First-principles data

When CsNiI3 (P63/mmc) is calculated with r²SCAN, the magnetic moment is 0.0 μB/atom.
When ordered Ge0.75Sn0.25 (P3m1) is calculated with PBE, the density is 5.197 g/cm³, the mean distance to the nearest neighbour is 2.560 Å, the lattice constant a is 4.229 Å, the lattice constant c is 13.89 Å and the mean distance from the Sn site to its 4 nearest neighbours is 2.643 Å.
When ZnAl2SnO6 (P-3m1) ((0001) in-plane biaxial strain of +2%, no out-of-plane cell relaxation) is calculated with PBE+D3(BJ), the energy relative to the unstrained cell is 10.04 meV/atom and the mean in-plane stress, positive in tension is 7.204 GPa.
We ran r²SCAN on Co4NiSi10 (C2/m) and found that its formation energy is -0.4 eV/atom.
We ran revPBE on Ga3V3N8 (P-6) (remark: doubtful: the gap is so narrow that the bands may be crossed or inverted) and found that its computed band gap is 0.1 eV.
When GaAlNAs (P3m1) is calculated with PBE, the density of states within about 0.2 eV of the Fermi level is 0.079 states/eV per atom.
We ran WC on Ni2CuSn (F-43m) and found that its density of states within about 0.2 eV of the Fermi level is 0.550 states/eV per atom and its mean Fermi velocity is 6.182 10⁵ m/s.
When ordered SrHf0.5Zr0.5O3 (I4/m) (+1.6% equibiaxial strain in (001)) is calculated with PBEsol, the electron effective mass is 0.63 m_e.
We ran LDA on Sr2ScTaO6 (Pmm2) and found that its computed band gap is 1.5 eV.
When tetragonal perovskite PbVO3 (+0.75% equibiaxial strain in (001)) is calculated with PBEsol, the magnetic moment is 0.0 μB/atom.
We ran PET-OMat-S (machine-learned potential) on SnCdTe2 (R-3m) (+3.38% shear strain between [0001] and [11-20]) and found that its energy relative to the unstrained cell is 1.827 meV/atom and its shear stress is 0.567 GPa.
We ran SevenNet-l3i5 (machine-learned potential) on SrCaRu2O6 (I-42m) (-3% uniaxial strain along [100]) and found that its energy relative to the unstrained cell is 4.641 meV/atom and its uniaxial stress, positive in tension is -4.063 GPa.
We ran PBEsol on InGaAl2O6 (P-3m1) and found that its elastic Debye temperature is 633.9 K.
When HfNb4N5 (Immm) is calculated with PBEsol, the density of states within about 0.2 eV of the Fermi level is 0.347 states/eV per atom.
When gold dioxide (Fmmm) (+3% equibiaxial strain in (001)) is calculated with LAK, the density of states within about 0.2 eV of the Fermi level is 0.842 states/eV per atom and the mean Fermi velocity is 2.479 10⁵ m/s.
We ran rev-vdW-DF2 on ordered Sn0.5Ge0.5Se (Pmc21) (lattice parameters set to SnGeS2 values) and found that its mean distance to the nearest neighbour is 2.598 Å and its mean distance from the Se site to its 3 nearest neighbours is 2.674 Å.
When B2 NiAl (Pm-3m) is calculated with r²SCAN, the formation energy is -0.7 eV/atom. As measured, it has a formation enthalpy of -28.3 kcal/mol (CsCl type, 298 K).
When TaNbO5 (Cm) is calculated with PBEsol0, the computed band gap is 4.4 eV.
When ordered W0.75Mo0.25S2 (P-6m2) (uniaxial ε_[0001] = +2.4%, ε⊥ = 0) is calculated with PBE+D3(BJ), the static dielectric constant is 12.
We ran PBEsol on Ni3Fe (R-3m) (+2% biaxial strain in the (0001) plane, other dimensions held) and found that its magnetic moment is 1.1 μB/atom. In experiments on unstrained Ni3Fe (Cu3Au type, Pm-3m), the saturation moment per atom is 1.2 μB (ordered, approximate).
We ran PBE0@PBE on a freestanding sheet of Bi3SbSe6 (uniaxially strained in-plane by -1%, normal to a shortest lattice vector) and found that its computed band gap is 1.9 eV.
We ran PET-OMAD-S+D3(BJ) (machine-learned potential) on ZrPtS4 (C2/m) (remark: without LO-TO splitting) and found that its highest zone-center phonon is 354 cm-1.
We ran PET-OMat-S (machine-learned potential) on VNbO4 (Cmmm) (4 GPa) and found that its volume is 11 Å³/atom.
When CsPbCl2Br (P4/mmm) (-2.4% biaxial strain in the (100) plane) is calculated with PET-OMAD-S+D3(BJ) (machine-learned potential), the volume is 34 Å³/atom.
We ran PBE on LiF (Fm-3m) (+1% biaxial strain in the (001) plane) (remark: without LO-TO splitting) and found that its highest zone-center phonon is 298 cm-1. Measurements on unstrained LiF (Fm-3m) find a highest zone-centre phonon of 305.2 cm⁻¹.
When ordered Ba0.75Ca0.25F2 (Pm-3m) is calculated with LDA, the mean electronic relative permittivity is 2.363, the long-wavelength refractive index (mean over directions) is 1.537 and the birefringence (extraordinary less ordinary index) is 0.000.
When scandium orthoaluminate (Cm) (uniaxially strained by -1.6% along [100]) is calculated with r²SCAN, the energy relative to the unstrained cell is 1.318 meV/atom and the uniaxial stress, positive in tension is -2.417 GPa.
When Si2CGe (P-4m2) is calculated with PET-OMAD-S (machine-learned potential) (remark: without LO-TO splitting), the highest zone-center phonon is 639 cm-1.
When Cu6ZnGe (P-6m2) (+0.8% equibiaxial strain in (0001)) is calculated with LDA, the density of states within about 0.2 eV of the Fermi level is 0.304 states/eV per atom.
We ran LDA on ordered NbS1.5Se0.5 (P3m1) (remark: doubtful: it includes the strain energy of another functional's geometry) and found that its formation energy is -1.1 eV/atom.
When TaSi (Cmmm) is calculated with PBEsol, the density is 11.24 g/cm³, the mean distance to the nearest neighbour is 2.581 Å, the lattice constant a is 3.540 Å, the lattice constant b is 4.643 Å, the lattice constant c is 3.758 Å and the mean distance from the Ta site to its 12 nearest neighbours is 2.829 Å.
We ran HSE06 on FeSbO4 (Cmmm) (-1.2% uniaxial strain along [010]) and found that its largest spin moment on one atom is 4.077 μB.